First-principles data

formula; space group; system; theory; remark; result; lab value
NbO4Zr; P-4m2, tetragonal; -; MACE-MPA-0 (machine-learned potential); without LO-TO splitting; ω_max(Γ) 566 1/cm; -
O4SnTi; Cmmm, orthorhombic; -; hybrid DFT (HSE06); -; computed smallest valence-to-conduction band gap at the same k-point 3.240 eV; -
S3SeTe2Zn6; P3m1, trigonal; +1.6% biaxial strain in the (0001) plane, other dimensions held; HSE06@PBE; -; computed smallest valence-to-conduction band gap at the same k-point 1.240 eV; -
FeGa4; Im-3m, cubic; -; PET-OMat-S (machine-learned potential); -; "G_VRH 44.95 GPa; Hill-averaged Young's modulus 115.2 GPa; stiffness matrix element C11 142.1 GPa; stiffness matrix element C12 60.79 GPa; stiffness matrix element C44 48.07 GPa; Γ-point frequency of the computational cell's topmost phonon branch 312.3 1/cm"; -
SSe7W4; P3m1, trigonal; -; HSE06@PBE; -; computed Eg 1.1 eV; -
ClNa; -; -; DFT (PBE); -; volume 23 Å^3/atom; volume = 22.43 Å³/atom (298 K, diffraction)
Cu3Ni; I4/mmm; -2% uniaxial strain along [100]; DFT (PBEsol); -; volume 11 Å^3/atom; -
OSn; -; 2D slab, -1% biaxial strain in its plane; DFT-LDA; -; ionisation energy 5.6 eV; -
As2MnPb; R3m, rhombohedral; at 4 GPa; DFT (PBEsol); doubtful; volume 24 Å^3/atom; -
FeHfSe; F-43m, cubic; -1.2% uniaxial strain along [111]; DFT (PBEsol); -; volume 16 Å^3/atom; -
FeMnPt2; I-4m2, tetragonal; -; LDA (VWN); -; computed Eg 0.0 eV; -
Pb5S4Se; I4/mmm, tetragonal; -; hybrid DFT (HSE06); -; computed Eg 0.5 eV; -
Fe2GaO4; Imma, orthorhombic; +2.4% biaxial strain in the (001) plane; MACE-MPA-0 (machine-learned potential); -; volume 11 Å^3/atom; -
AgCoNi; P3m1, trigonal; -2.25% uniaxial strain along [0001], other dimensions held; DFT (r2SCAN); doubtful; "mean density of states in a window of roughly ±0.4 eV centred on EF 0.917 states/eV per atom; maximum local spin moment 1.951 Bohr magnetons"; -
PbSi5C6; P31m; -; PET-OMat-S (machine-learned potential); -; lowest zone-centre optic mode frequency (negative when imaginary) 163.3 1/cm; -
AlGaInO6Sc; R3, rhombohedral; -; DFT (PBEsol); -; computed Eg 3.1 eV; -
InMg5; P-62m, hexagonal; +1.6% biaxial strain in the (0001) plane; DFT (r2SCAN); doubtful; mean density of states in a window of roughly ±0.2 eV centred on EF 0.402 states/eV per atom; -
Ba2BiNbO6; P4/mmm, tetragonal; at 16 GPa; DFT-LDA; doubtful; mean density of states in a window of roughly ±0.2 eV centred on EF 0.212 states/eV per atom; -
Cr3GaO; Pm-3m; -; SevenNet-l3i5 (machine-learned potential); -; volume 16 Å^3/atom; -
GdLaO2Te; P3m1, trigonal; -; MACE-MPA-0 (machine-learned potential); -; lowest zone-centre optic mode frequency (negative when imaginary) 90.86 1/cm; -
Mn2SeTe; P-6m2, hexagonal; -; LDA (VWN); -; computed Eg 0.0 eV; Mn2SeTe (alloy, P63mc): band gap = 2.7 eV (film, UV-visible optical transmission)
HfPtTe4; P2/m, monoclinic; -; PBE+D3(BJ); -; volume 27 Å^3/atom; -
CoCu2O4Si; Pmn2_1, orthorhombic; -; PBE+U; -; maximum local spin moment 2.670 Bohr magnetons; -
Ga3InO6; Cm, monoclinic; -3% biaxial strain in the (010) plane; DFT (PBE); -; electron effective mass m* 0.22 m_0; -